Calculated properties

## β-GaS [P63/mmc]
HSE06+D3 results
unit cell dimension a: 3.558 angstrom
c: 15.236 angstrom
experimental value: a = 3.57, c = 15.4 Å (hexagonal)

## alpha-PdSn2
rVV10 results
unit cell dimension a: 6.658 angstrom
c: 25.157 angstrom
experimental value: a = 6.491, c = 24.353 Å (diffraction)

## Magnéli phase W10O29
BEEF-vdW results
unit cell dimension a: 12.280 angstrom
b-axis length: 3.801 angstrom
c: 23.919 angstrom
lattice angle β: 94.97 °
experimental value: a = 12.08, b = 3.782, c = 23.62 Å (polycrystal, powder X-ray diffraction, on the paper's own axes)

## B2 ZrRu [Pm-3m]
MS2 results
unit cell dimension a: 3.250 angstrom
experimental value: a = 3.253 Å (diffraction)

## hexagonal Zn2Mo3O8 [P6_3mc, no. 186]
revTPSS results
unit cell dimension a: 5.771 angstrom
c: 10.004 angstrom
experimental value: a = 5.773, c = 9.912 Å (18 K, diffraction)

## delafossite CuAlO2 [R-3m, no. 166]
RPBE results
unit cell dimension a: 2.910 angstrom
c: 17.247 angstrom
experimental value: a = 2.854, c = 16.926 Å (delafossite, single crystal, hexagonal setting, single-crystal X-ray diffraction)

## tetragonal RhSn2 [I4/mcm, no. 140]
PBE+D3 results
unit cell dimension a: 6.423 angstrom
c: 5.678 angstrom
experimental value: a = 6.41, c = 5.65 Å (CuAl2 type (C16))

## Ta4AlC3 MAX phase
optB86b-vdW results
unit cell dimension a: 3.125 angstrom
c: 24.171 angstrom
experimental value: a = 3.09, c = 23.7 Å (β)

## tetragonal BiOCl [P4/nmm]
GGA-PBEsol results
unit cell dimension a: 3.879 angstrom
c: 7.371 angstrom
experimental value: a = 3.9, c = 7.38 Å (bismoclite, X-ray diffraction)

## calcite (CaCO3)
HSE results
unit cell dimension a: 5.003 angstrom
c: 17.159 angstrom
experimental value: a = 4.99, c = 17.1 Å (calcite)

## cubic TiCoSn [F-43m, no. 216]
DFT-LDA results
unit cell dimension a: 5.813 angstrom
experimental value: a = 5.997 Å (C1_b half-Heusler, 298 K)

## perovskite SmScO3
HSE06+D3 results
unit cell dimension a: 5.721 angstrom
b-axis length: 7.881 angstrom
c: 5.462 angstrom
experimental value: a = 5.759, b = 7.963, c = 5.528 Å (orthorhombic perovskite, Pnma setting, powder X-ray diffraction, on the paper's own axes)

## orthorhombic PbFeO(BO3) [Pnma, no. 62]
optB88-vdW results
unit cell dimension a: 6.591 angstrom
b-axis length: 5.952 angstrom
c: 8.819 angstrom
experimental value: a = 7.009, b = 5.941, c = 8.334 Å (293 K, diffraction, on the paper's own axes)

## cubic perovskite RbCaF3
vdW-DF3-opt2 results
unit cell dimension a: 4.446 angstrom
experimental value: a = 4.452 Å (cubic perovskite, X-ray powder diffraction)

## zinc-blende ZnSe
PBE0 results
unit cell dimension a: 5.697 angstrom
experimental value: a = 5.667 Å (cubic)

## orthorhombic Cs3Cu2I5 [Pnma, no. 62]
vdW-DF-cx results
unit cell dimension a: 10.051 angstrom
b-axis length: 11.553 angstrom
c: 14.113 angstrom
experimental value: a = 10.147, b = 11.675, c = 14.386 Å (diffraction, on the paper's own axes)

## Heusler Ni2TiGa [Fm-3m, no. 225]
B3LYP results
unit cell dimension a: 5.904 angstrom
experimental value: a = 5.88 Å (diffraction)

## cerussite (PbCO3)
GGA-PBEsol results
unit cell dimension a: 6.086 angstrom
b-axis length: 5.159 angstrom
c: 8.487 angstrom
experimental value: a = 5.19 Å (oP20, on the paper's own axes)

## alpha-Na3SbS4
GGA-PBE results
unit cell dimension a: 7.228 angstrom
c: 7.386 angstrom
experimental value: a = 7.16, c = 7.291 Å (tetragonal, powder, structural analysis from earlier work)

## CrB-type NbB
r2SCAN+rVV10 results
unit cell dimension a: 3.294 angstrom
b-axis length: 8.729 angstrom
c: 3.162 angstrom
experimental value: a = 3.298, b = 8.724, c = 3.166 Å (diffraction, on the paper's own axes)

## TbMnO3 [Pnma]
optB88-vdW results
unit cell dimension a: 5.887 angstrom
b-axis length: 7.370 angstrom
c: 5.268 angstrom
experimental value: a = 5.3, b = 5.853, c = 7.399 Å (orthorhombic perovskite, single crystal, Pbnm setting, single-crystal X-ray diffraction, on the paper's own axes)

## tetragonal NdAlGe [I4_1md, no. 109]
BEEF-vdW results
unit cell dimension a: 4.274 angstrom
c: 14.790 angstrom
experimental value: a = 4.236, c = 14.657 Å (LaPtSi-type tetragonal, 300 K, powder XRD)

## empressite (AgTe)
r2SCAN+D3 results
unit cell dimension a: 19.878 angstrom
b-axis length: 8.932 angstrom
c: 4.651 angstrom
experimental value: a = 20.1, b = 8.882, c = 4.614 Å (diffraction, on the paper's own axes)

## clausthalite (PbSe)
r2SCAN+rVV10 results
unit cell dimension a: 6.140 angstrom
experimental value: a = 6.117 Å (NaCl type, 300 K)